DFT results

In experiments on Cr2O3 (R-3c), the volume is 9.64 Å³/atom (298 K, diffraction). When corundum-type chromium sesquioxide is calculated with r2SCAN meta-GGA, the volume is 9.6 Å³ per atom.
We ran GW (G0W0 from r2SCAN) on HfZr2Se4S2 [P-3m1] (start: r²SCAN) and found that its calculated band gap is 1.40 eV.
We ran r2SCAN+rVV10 on ordered K0.25Li0.75Br [Pmn2_1] and found that its energy of formation is -1.74 eV per atom.
When Ca3As2 [P-4m2] is calculated with DD-r2SCANH with spin-orbit coupling, the calculated band gap is 1.67 eV.
When Sn3S13 [Cm] is calculated with r2SCAN meta-GGA, the net moment is 0.00 μB per atom.
We ran r2SCAN meta-GGA on intermetallic CaHgSn [P6_3mc] and found that its net moment is 0.00 μB per atom.
We ran r2SCAN meta-GGA on CsMgAs (cesium magnesium arsenide) [P4/nmm] and found that its net moment is 0.00 μB per atom.
When Ba2BiIrO6 (barium bismuth iridium oxide) [R-3] is calculated with r2SCAN meta-GGA, the net moment is 0.00 μB per atom.
Experimentally, Cs2BaCl4 (I-43d) has a density of 3.75 g/cm³ (Eu-doped). We ran DFT (PBE) on Cs2BaCl4 (cesium barium chloride) [I-42d] and found that its density is 3.60 g/cm³, its energy above competing phases is 42 meV/atom and its cohesive energy is 3.53 eV/atom.
We ran r2SCAN meta-GGA on intermetallic TiVBe3 [P4/mmm] and found that its bulk modulus is 139 GPa.
We ran diffusion Monte Carlo on cohesion (with LDA's fixed nodes, against r2SCAN+rVV10) on Be3As2 (beryllium arsenide) [P4_2/nmc] and found that its correction by diffusion Monte Carlo to the cohesive energy is -0.40 eV per atom.
We ran r2SCAN meta-GGA on NaMnZnAs2 (sodium manganese zinc arsenide) [I-4m2] and found that its density is 4.62 g/cm³, its energy above competing phases is 60 meV/atom, its cohesive energy is 2.75 eV/atom and its states at Fermi level is 0.21 per eV per atom.
When Th2W2Fe15 [R-3m] is calculated with r2SCAN meta-GGA, the calculated band gap is 0.00 eV.
We ran r2SCAN meta-GGA on NbCoB2 (niobium cobalt boride) [Pnma] and found that its shear modulus is 185 GPa and its Young's modulus is 459 GPa.
When Na2(N3)I [P21/c] is calculated with r2SCAN+rVV10, the net moment is 0.00 μB per atom.
We ran DFT-LDA on HgPd(CN)2 [I4/mmm] and found that its calculated band gap is 0.00 eV.